Calculated properties

formula; space group; system; method; remark; result; measured
NbAlInSe5; C2; -; r²SCAN+rVV10; -; "density 5.00 g/cm³; energy above competing phases 52 meV/atom; cohesive energy 4.19 eV/atom; states at Fermi level 0.22 per eV per atom"; -
Al3ScC3; P6_3/mmc; -; r²SCAN+rVV10; -; "density 3.34 g/cm³; energy above competing phases -84 meV/atom; cohesive energy 6.02 eV/atom"; -
PrZn3WN5; P21; -; r2SCAN; -; "density 6.54 g/cm³; energy above competing phases 118 meV/atom"; -
RuGa2O6; P2_1/c; -; r2SCAN; -; magnetic moment 0.00 μB per atom; -
Bi6MnMg10Te2; P3m1; -; r²SCAN+rVV10; -; volume 28.5 Å³ per atom; -
TlBaF5; Pmn21; -; G0W0 with the Bethe-Salpeter equation (from r²SCAN); -; "computed optical gap by G0W0 and the Bethe-Salpeter equation 4.72 eV; energy of the lowest direct exciton by G0W0 and the Bethe-Salpeter equation 4.72 eV; computed binding energy of the exciton that the optical gap counts 0.79 eV"; -
Ni2Bi2S5; C2/m; -; r²SCAN+rVV10; -; "density 6.48 g/cm³; energy above competing phases 101 meV/atom; cohesive energy 3.74 eV/atom"; -
OsTaC; P3m1; -; r2SCAN; -; "density 16.44 g/cm³; energy above competing phases 526 meV/atom; cohesive energy 7.83 eV/atom; states at Fermi level 0.75 per eV per atom"; -
Ga2SbAs; I-42d; -; r²SCAN+rVV10; -; bulk modulus 64 GPa; -
Fe2YB2; I4/mmm; (001) surface; r2SCAN; -; work function 2.49 eV; -
ordered WGe0.5Si1.5; Pmma; -; r2SCAN; -; bulk modulus 222 GPa; -
Ti2WO6; P-421m; -; r²SCAN+U; -; volume 10.9 Å³ per atom; -
Nb4Si; R-3c; no spin; r2SCAN; -; formation energy -0.35 eV per atom; -
PtLi2H6; Fm-3m; -; r2SCAN; -; volume 8.3 Å³ per atom; -
PtCr3N; P-4m2; -; r2SCAN; -; "shear modulus 94 GPa; Young's modulus 238 GPa"; -
Ta2Ge; I4/mmm; -; r2SCAN; -; formation energy -0.18 eV per atom; -
Ca6MnBi3N2; I4/mmm; -; r²SCAN+rVV10; the magnetic order is undecided; magnetic moment 0.35 μB per atom; -
Zr2Sb2O7; Cc; -; HSE06; -; "computed least direct gap 4.13 eV; computed band gap with spin-orbit coupling 4.02 eV"; -
Ag4TeO5; I-4m2; -; r2SCAN; -; volume 15.6 Å³ per atom; -
Cu2SrF6; C2/c; -; r2SCAN; -; computed least direct gap 2.15 eV; -
ilmenite-type NbNaO3; R-3; -; PBEsol; -; computed band gap 4.12 eV; NbNaO3 (perovskite, Pbcm): band gap = 3.3 eV
Rh2Sb; Pnma; -; r2SCAN; -; volume 16.1 Å³ per atom; volume = 15.89 Å³/atom (diffraction)
IrCo7; Fm-3m; -; r2SCAN; -; "largest atomic moment 2.02 μB; magnetisation 1.80 T; size of the spin polarisation at Fermi level 50 %; lead of parallel spins over the best other order 138 meV per magnetic atom"; -
Y2Ba3P4; I4/mmm; -; r2SCAN; -; volume 29.7 Å³ per atom; -
SrMoSiO6; P-1; -; r2SCAN; -; magnetic moment 0.00 μB per atom; -
mackinawite (FeS); P4/nmm; -; r2SCAN; -; "density 3.74 g/cm³; energy above competing phases -40 meV/atom; cohesive energy 4.36 eV/atom"; "density = 4.3 g/cm³ (mackinawite, natural mineral, minor Ni, calculated from X-ray cell); FeS (NiAs type, P63/mmc): cohesive energy = 4.14 eV per atom"
AlSc2La3O9; P2_1/c; -; r2SCAN; -; formation energy -3.75 eV per atom; -
Be4CaCN2; R-3m; (10-14) surface; r2SCAN; -; surface energy 0.90 J/m²; -
MoRbO2; R-3m; -; r²SCAN+U; -; formation energy -1.84 eV per atom; -
MoCu2Te5; P2; -; r²SCAN+rVV10; -; magnetic moment 0.00 μB per atom; -
RuNi3Sb3; P2_1; -; r²SCAN+rVV10; -; "density 9.42 g/cm³; energy above competing phases 54 meV/atom; cohesive energy 4.44 eV/atom; states at Fermi level 0.49 per eV per atom"; -
Fe3GaO6; P3; -; HSE06; -; formation energy -1.79 eV per atom; -